Formula & Space group & Method & Volume [Å³/atom] & measured \\
\hline
trifluorochlorosilane & Cmc2$_1$ & r²SCAN+D4 & 18 & - \\
Tm3Pt4Al4 & Immm & DFT-PBE & 19 & - \\
Pt$_3$KCsSe$_4$ & C2/c & r²SCAN+rVV10 & 27 & - \\
Pt$_5$Pd$_2$Gd$_2$ & C2 & DFT-r2SCAN & 18 & - \\
Ta6GeTe2 & I4/mmm & DFT-PBE & 21 & - \\
PdTeS & Pc & DFT-r2SCAN & 24 & - \\
NbSn$_2$LuO$_6$ & R$\bar{3}$ & DFT-r2SCAN & 14 & - \\
PbTlKO$_2$ & C2/m & r²SCAN+rVV10 & 21 & - \\
BaGe$_2$S$_5$ & Cm & DFT-r2SCAN & 25 & BaGe2S5 (Fd-3m): volume = 25.84 Å³/atom (diffraction) \\
Mn$_2$Cu$_3$Cl$_{10}$ & C2/m & DFT-r2SCAN & 22 & - \\
Hg5Cd2Se2I10 & Amm2 & DFT-PBE & 75 & - \\
CuLa$_2$KTe$_6$ & C2/c & r²SCAN+rVV10 & 34 & - \\